First-principles data

Ga₃V₃N₈ (No. 174); PBE; volume: 13.2 A^3/atom
ordered TiVSi₁.₅Ge₀.₅ (No. 6); PBEsol; volume: 14.1 A^3/atom
SnSSe (No. 164), -2.4% biaxial strain in the (0001) plane; PET-OMat-S+D3(BJ) (machine-learned potential); volume: 23.7 A^3/atom
ordered In₀.₅Ga₀.₅N (No. 156), +0.5% uniaxial strain along [0001]; PBEsol; volume: 13.4 A^3/atom
Ag₂SnMn₃O₈ (No. 36); PBE+U; volume: 12.4 A^3/atom
Mo4S3Te5 (Pm); PET-OMAD-S+D3(BJ) (machine-learned potential); volume: 20.7 A^3/atom
TiAl₂ (No. 141), at 4 GPa; MACE-MPA-0 (machine-learned potential); volume: 15.3 A^3/atom; vs experiment: TiAl2 (Cmmm) at ambient pressure: volume = 16.09 Å³/atom (diffraction)
Pd₃In₅Al (No. 156); PBEsol; volume: 20.6 A^3/atom
ferroelectric LiTaO3 (R3c), -1% uniaxial strain along [11-20]; CHGNet 0.3.0 (machine-learned potential); volume: 10.9 A^3/atom; vs experiment: unstrained LiTaO3 (R3c): volume = 10.57 Å³/atom (293 K, diffraction)
B1 silver chloride, at 2 GPa; PET-OMat-S (machine-learned potential); volume: 21.1 A^3/atom; vs experiment: AgCl (Fm-3m) at ambient pressure: volume = 21.33 Å³/atom (diffraction)
CsCl-type PdIn, +2% biaxial strain in the (001) plane; PBE; volume: 18.3 A^3/atom
WTiSi₂ (No. 26), -1.5% uniaxial strain along [010]; r2SCAN; volume: 14.2 A^3/atom
TiWCN (R3m); WC; volume: 10.0 A^3/atom
ordered Si₀.₅Ge₀.₅ (No. 69); GFN1-xTB (tight binding); volume: 24.2 A^3/atom
InC (No. 225); MACE-MPA-0 (machine-learned potential); volume: 14.4 A^3/atom
ordered Hf₀.₅Ti₀.₅Si (No. 65); PBEsol; volume: 15.7 A^3/atom
ordered Sn₀.₂₅Ge₀.₇₅O₂ (No. 65), -1.5% uniaxial strain along [001]; PBE; volume: 10.4 A^3/atom
PbSi₅C₃Ge₃ (No. 156), +1.5% uniaxial strain along [1-100]; MACE-MPA-0 (machine-learned potential); volume: 17.2 A^3/atom
ordered SrHf₀.₅Ti₀.₅O₃ (No. 123), +1% biaxial strain in the (001) plane; PET-OMAD-S (machine-learned potential); volume: 12.9 A^3/atom
Hf₂ZrTaO₈ (No. 25), -0.5% biaxial strain in the (001) plane; MACE-MPA-0 (machine-learned potential); volume: 11.2 A^3/atom
In₂B₃N₃As₂ (No. 160), at 4.5 GPa; r2SCAN+rVV10; volume: 12.3 A^3/atom
ordered Hf₀.₂₅Ti₀.₇₅Ge₀.₅Si₁.₅ (No. 3); MACE-MPA-0 (machine-learned potential); volume: 15.1 A^3/atom
SrPbSn₂O₆ (No. 121); PBEsol; volume: 13.4 A^3/atom
TiGa3N4 (Pm-3m); PBE; volume: 9.9 A^3/atom